compound	symmetry	system	method	calculated bandgap [eV]	expt.
YZrPt4Al2	P-6m2	-	DFT-LDA	0.00	-
GaAl4SbAs4	Imm2	at 6 GPa	PBE0	1.98	-
GaAlN2	I-42d	-	GGA-PBEsol	2.85	-
KGaSe2	I4/mcm	on the lattice of KGaPo2	HISS	2.59	-
Ca2CuO3	Immm	-	TPSS	0.00	band gap = 1.7 eV (electron spectroscopy)
AgAuCu2Sn8	I4/mmm	-	HSE	0.00	-
YAgF4	P4/mmm	at the lattice parameters of LaAgF4	TASK	4.68	-
SrPb2Br5Cl	Cm	-	B1WC	4.35	-
Nb8TaW3	C2/m	-	r²SCAN	0.00	-
silicon	C2/m	-	HSE	0.83	Si (phase not stated): band gap = 1.12 eV (indirect, intrinsic)
BaCu2S2	I41/amd	-	r2SCAN+D3(BJ)	1.77	BaCu2S2 (phase not stated): band gap = 2.3 eV
CdPtNiZn	I-4m2	-	v2-sregTM	0.00	-